Simulation summary

| formula | space group | case | method | remark | result | measured |
|---|---|---|---|---|---|---|
| rhombohedral BaTiO3 | R3m | +3% biaxial strain in the (0001) plane | PBE | - | V/N 14.5 Å3/atom | unstrained BaTiO3 (R3m): volume 12.84 Å³/atom (diffraction) |
| vacancy-ordered double perovskite rubidium hexabromostannate | - | at 3 GPa | PBEsol | without LO-TO splitting | highest phonon wavenumber at q = 0 (without LO–TO splitting) 229 cm^-1 | - |
| cubic Sr2HfZrO6 | Fm-3m, No. 225 | - | PBE | - | ΔHf -3.27 eV per atom | - |
| C1b MnPtSb | - | - | LDA | - | ΔHf -0.13 eV per atom | - |
| Zn2SnHfO6 | R3 | - | PBE | - | ΔHf -2.04 eV per atom | - |
| orthorhombic germanium monosulfide | Pnma, No. 62 | at the lattice parameters of GeSe | HSE06 | - | calculated minimum direct band gap 2.239 eV | GeS (layered orthorhombic, Pnma): smallest direct gap 1.66 eV (nanostructure, 300 K, photoluminescence) |
| orthorhombic Ag2CuSn | Pmn2_1, No. 31 | -0.5% (001) biaxial strain | PET-MAD-S 1.6 (machine-learned potential) | - | V/N 17.2 Å3/atom | - |
| stishovite (silicon dioxide) | - | uniaxially strained by -1.2% along [110] | PBE | - | calculated minimum direct band gap 5.112 eV | unstrained SiO2 (P42/mnm): optical gap 8.75 eV (single crystal, 290 K, optical absorption threshold) |
| CdCoBr4 | - | nanosheet, biaxial in-plane strain ε = +1% | r2SCAN | - | ionisation energy 6.95 eV | - |
| orthorhombic Au4PbSnP4 | Amm2, No. 38 | - | PBEsol | - | DOS within ~0.2 eV of EF 0.341 states/eV per atom | - |
| Cd3Pb2SiCl18 | - | nanosheet, at the lattice parameters of Zn3Pb2SiCl18 | HSE06@PBE | - | ionisation energy 8.59 eV | - |
| tetragonal TlSbO2 | P4mm, No. 99 | (001) in-plane biaxial strain of -2.25%, no out-of-plane cell relaxation | PBE | - | calculated minimum direct band gap 1.392 eV | - |
| tetragonal HfCr2N3 | I4/mmm, No. 139 | - | PBEsol | - | mass density 9.210 g/cc; average nearest-neighbor distance 2.029 Å; lattice parameter a 3.046 Å; unit-cell parameter c 12.61 Å; mean Cr-site bond distance (CN = 6) 2.124 Å | - |
| tetragonal PZO | P4mm, No. 99 | - | PBEsol | - | frequency of the lowest Γ-point optical mode (negative values denote imaginary frequencies) -57.09 cm^-1 | - |
| rhombohedral STO | R3m, No. 160 | - | PBE | - | frequency of the lowest Γ-point optical mode (negative values denote imaginary frequencies) 107.4 cm^-1 | - |
| cubic Al4N3P | P-43m, No. 215 | - | optB88-vdW | - | frequency of the lowest Γ-point optical mode (negative values denote imaginary frequencies) 245.3 cm^-1 | - |
| cubic W6PtAl | Pm-3, No. 200 | +1.5% (001) biaxial strain | PBE | - | mass density 16.99 g/cc; average nearest-neighbor distance 2.572 Å; minimum distance from W to its nearest neighbors 2.459 Å; maximum distance from W to its first-shell neighbors 3.111 Å; strain perpendicular to the (001) plane -0.708 % | - |
| KBBF (KBe2BO3F2) | - | -0.75% (0001) biaxial strain | PET-MAD-S 1.6 (machine-learned potential) | - | V/N 11.7 Å3/atom | unstrained KBe2BO3F2 (R32): volume 11.78 Å³/atom (diffraction) |
| PbFCl-type BaFBr | - | - | r2SCAN | - | V/N 25.4 Å3/atom | volume 25.20 Å³/atom (diffraction) |
| triclinic Na6AsPS4Se4 | P1, No. 1 | +0.5% (001) biaxial strain | HSE06@PBE | - | calculated energy gap 1.98 eV | - |
| In3Ga3Al2N8 | Cm | -1.5% biaxial strain in the (100) plane | PBE | - | V/N 12.7 Å3/atom | - |
| ScAsSe2Te | - | sheet, on the lattice of ScSbSe2Te | HSEsol | doubtful | ionisation energy 5.25 eV | - |
| tetragonal ordered Sn0.5Ge0.5O | P4/nmm, No. 129 | -0.75% (001) biaxial strain | HSE06@PBE | - | calculated energy gap 1.67 eV | - |
| monoclinic AlBNSb | Cm, No. 8 | uniaxially strained by -1.5% along [010] | vdW-DF-cx | - | calculated energy gap 0.00 eV | - |
| orthorhombic CsGeBr2I | Amm2, No. 38 | - | PBEsol | - | hole eff. mass (directional harmonic avg.) 0.059 m_0 | - |
| tetragonal Ba2PbWO6 | I4/m, No. 87 | - | revPBE | - | calculated energy gap 2.08 eV | - |
| Mn3Co | Cmmm | - | LDA | - | Fermi-surface average of vF 2.066 10⁵ m/s; spin polarization near the Fermi level 2.90 %; max. atomic spin moment ms 1.252 μB | - |
| KSbO3 | R-3 | - | r2SCAN | - | V/N 15.4 Å3/atom | volume 15.11 Å³/atom (diffraction) |
| trigonal ZnHgSSe | P3m1, No. 156 | at 1.5 GPa | r2SCAN | - | lattice parameter a 4.052 Å; unit-cell parameter c 6.697 Å; mass density 6.575 g/cc; average nearest-neighbor distance 2.405 Å | - |
| hexagonal HfMo2N3 | P6_3/mmc, No. 194 | - | SevenNet-l3i5 (machine-learned potential) | - | bulk elastic modulus 184 GPa | - |
| tetragonal lithium aluminum telluride | I-42d, No. 122 | - | r2SCAN | - | calculated energy gap 2.77 eV | - |
| half-Heusler hafnium nickel tin | F-43m, No. 216 | - | GW (G₀W₀@PBE) | - | calculated minimum direct band gap 1.855 eV | - |